Simulation summary

In5NP2As2 (No. 160) (at 1 GPa) was studied in r2SCAN, where its a-axis length equals 4.090 Å, its lattice constant c equals 50.37 Å, its ρ equals 5.461 g/cm³, its nearest-neighbor distance averaged over all atoms equals 2.453 Å, its minimum distance from In to its nearest neighbors equals 2.158 Å and its distance from indium to the furthest atom in its first coordination sphere equals 2.617 Å.

Within r2SCAN, SrCa2O3 (No. 164) (at 6 GPa) is found to have an a-axis length of 3.416 Å, a lattice constant c of 8.399 Å, a ρ of 4.222 g/cm³, a nearest-neighbor distance averaged over all atoms of 2.402 Å, a minimum distance from Ca to its nearest neighbors of 2.384 Å and a distance from calcium to the furthest atom in its first coordination sphere of 2.384 Å.

Within r2SCAN, monoclinic HfO2 (No. 14) (+2% uniaxial strain along [001]) is found to have an a-axis length of 5.090 Å, a b of 5.117 Å, a lattice constant c of 5.375 Å, a ρ of 10.13 g/cm³, a nearest-neighbor distance averaged over all atoms of 2.061 Å and a minimum distance from O to its nearest neighbors of 2.027 Å. In the lab, HfO2 (P21/c) shows a = 5.117, b = 5.175, c = 5.291 Å (on the paper's own axes). In the lab, unstrained HfO2 (monoclinic, baddeleyite type, P21/c) shows a density of 10.108 g/cm³ (298 K, X-ray density).

Ba2ScFeO6 (No. 225) was studied in HSE06 (remark: not the ground state), where its a-axis length equals 7.971 Å, its ρ equals 6.182 g/cm³ and its nearest-neighbor distance averaged over all atoms equals 2.085 Å.

ScInAl2N4 (C2/m) (+2% biaxial strain in the (001) plane) was studied in r2SCAN, where its a-axis length equals 10.42 Å, its b equals 3.124 Å, its lattice constant c equals 5.209 Å, its ρ equals 5.380 g/cm³, its nearest-neighbor distance averaged over all atoms equals 2.082 Å and its minimum distance from Al to its nearest neighbors equals 2.027 Å.

Within r2SCAN, K2HgSiSe4 (No. 121) (-2.4% uniaxial strain along [001]) is found to have an a-axis length of 8.065 Å, a lattice constant c of 6.694 Å, a ρ of 4.750 g/cm³, a nearest-neighbor distance averaged over all atoms of 2.607 Å, a minimum distance from K to its nearest neighbors of 3.325 Å and a distance from potassium to the furthest atom in its first coordination sphere of 4.033 Å.

FeB-type TiSi was studied in r2SCAN, where its a-axis length equals 6.504 Å, its b equals 3.635 Å, its lattice constant c equals 4.987 Å, its ρ equals 4.279 g/cm³, its nearest-neighbor distance averaged over all atoms equals 2.476 Å and its minimum distance from Si to its nearest neighbors equals 2.390 Å. Measurements on it find a = 6.55, b = 3.64, c = 4.99 Å (published cell of synthetic TiSi, on the paper's own axes) and a density of 4.32 g/cm³ (orthorhombic, theoretical density).

Ba2SnGe (Amm2) was studied in r2SCAN, where its a-axis length equals 4.514 Å, its b equals 5.254 Å, its lattice constant c equals 12.34 Å, its ρ equals 5.287 g/cm³ and its nearest-neighbor distance averaged over all atoms equals 3.193 Å.

Within r2SCAN, wurtzite CdSe (P63mc) (-0.5% biaxial strain in the (11-20) plane) is found to have an a-axis length of 4.333 Å, a lattice constant c of 7.049 Å, a ρ of 5.516 g/cm³, a nearest-neighbor distance averaged over all atoms of 2.652 Å, a minimum distance from Se to its nearest neighbors of 2.652 Å and a distance from selenium to the furthest atom in its first coordination sphere of 2.658 Å. In experiments on unstrained CdSe (P63mc), a = 6.05 Å. In experiments on unstrained CdSe (hexagonal 6mm, P63mc), the density is 5684 kg/m³.

ordered In0.75Al0.25Sb0.5As0.5 (No. 5) (at 1 GPa) was studied in HSE06, where its a-axis length equals 13.75 Å, its b equals 6.194 Å, its lattice constant c equals 6.187 Å, its ρ equals 5.378 g/cm³, its nearest-neighbor distance averaged over all atoms equals 2.580 Å and its minimum distance from As to its nearest neighbors equals 2.468 Å.

Ba4TeSe3 (R-3m) was studied in r2SCAN, where its a-axis length equals 4.769 Å, its lattice constant c equals 46.83 Å, its ρ equals 4.935 g/cm³ and its nearest-neighbor distance averaged over all atoms equals 3.358 Å.

Within r2SCAN, Sc4AgAl3 (No. 139) is found to have an a-axis length of 4.786 Å, a lattice constant c of 13.70 Å, a ρ of 3.901 g/cm³ and a nearest-neighbor distance averaged over all atoms of 2.938 Å.

EuLaZnIn (Imm2) was studied in PBEsol, where its a-axis length equals 5.370 Å, its b equals 5.370 Å, its lattice constant c equals 7.580 Å, its ρ equals 7.157 g/cm³, its nearest-neighbor distance averaged over all atoms equals 3.286 Å and its average distance from Eu to its 8 nearest neighbors equals 3.286 Å.

Within r2SCAN, MgOF (No. 12) is found to have an a-axis length of 6.786 Å, a b of 3.257 Å, a lattice constant c of 5.364 Å, a ρ of 3.334 g/cm³, a nearest-neighbor distance averaged over all atoms of 1.853 Å and a cell angle beta (conventional cell) of 94.66 degrees.

Within rVV10, Sb2O3 (No. 14) is found to have an a-axis length of 5.676 Å, a b of 8.566 Å, a lattice constant c of 7.588 Å, a ρ of 5.761 g/cm³, a nearest-neighbor distance averaged over all atoms of 2.058 Å and a cell angle beta (conventional cell) of 114.4 degrees. Experiment gives Sb2O3 (valentinite, orthorhombic, Pccn) a density of 5.8292 g/cm³ (X-ray).

ordered Cs1.5Rb0.5PdTe2 (No. 5) was studied in r2SCAN, where its a-axis length equals 9.327 Å, its b equals 11.17 Å, its lattice constant c equals 8.170 Å, its ρ equals 5.243 g/cm³, its nearest-neighbor distance averaged over all atoms equals 3.125 Å and its cell angle beta (conventional cell) equals 116.1 degrees.

Within HSE06, Sn3NO4F3 (No. 146) (at 10 GPa) is found to have an a-axis length of 10.36 Å, a lattice constant c of 4.806 Å, a ρ of 5.475 g/cm³, a nearest-neighbor distance averaged over all atoms of 1.768 Å, a minimum distance from O to its nearest neighbors of 1.236 Å and a distance from oxygen to the furthest atom in its first coordination sphere of 2.086 Å.

Within r2SCAN, Ba4SbICl4 (No. 8) is found to have an a-axis length of 19.16 Å, a b of 4.930 Å, a lattice constant c of 8.257 Å, a ρ of 4.004 g/cm³, a nearest-neighbor distance averaged over all atoms of 3.201 Å and a cell angle beta (conventional cell) of 91.52 degrees.

Within r2SCAN+D3(BJ), Hf2SnS4TeSe (No. 8) is found to have an a-axis length of 14.16 Å, a b of 3.727 Å, a lattice constant c of 9.076 Å, a ρ of 5.871 g/cm³, a nearest-neighbor distance averaged over all atoms of 2.571 Å and a cell angle beta (conventional cell) of 106.8 degrees.

La2NiZnB (No. 123) was studied in r2SCAN, where its a-axis length equals 5.451 Å, its lattice constant c equals 3.777 Å, its ρ equals 6.106 g/cm³, its nearest-neighbor distance averaged over all atoms equals 2.509 Å and its average distance from B to its 2 nearest neighbors equals 1.889 Å.

BeZn3Te4 (P-43m) (+0.75% biaxial strain in the (111) plane) was studied in r2SCAN, where its a-axis length equals 6.023 Å, its ρ equals 5.439 g/cm³, its nearest-neighbor distance averaged over all atoms equals 2.549 Å, its minimum distance from Zn to its nearest neighbors equals 2.640 Å, its distance from zinc to the furthest atom in its first coordination sphere equals 2.650 Å and its strain perpendicular to the (111) plane equals -0.401 %.

Within r2SCAN+D3(BJ), SnPtS2Se2 (No. 12) (-0.8% uniaxial strain along [001]) is found to have an a-axis length of 13.35 Å, a b of 3.676 Å, a lattice constant c of 6.295 Å, a ρ of 6.402 g/cm³, a nearest-neighbor distance averaged over all atoms of 2.473 Å and a minimum distance from S to its nearest neighbors of 2.413 Å.

Within r2SCAN+D3(BJ), 4H-SnS2 is found to have an a-axis length of 3.659 Å, a lattice constant c of 11.92 Å, a ρ of 4.393 g/cm³ and a nearest-neighbor distance averaged over all atoms of 2.569 Å. Experimentally, SnS2 (P63mc) has a = 3.65, c = 11.8 Å (berndtite-4H). Experimentally, SnS2 (α) has a density of 4.5 g/cm³.

KBa2BiO5 (No. 71) (-2% biaxial strain in the (010) plane) was studied in r2SCAN, where its a-axis length equals 4.195 Å, its b equals 6.590 Å, its lattice constant c equals 11.98 Å, its ρ equals 6.047 g/cm³, its nearest-neighbor distance averaged over all atoms equals 2.321 Å and its minimum distance from K to its nearest neighbors equals 3.194 Å.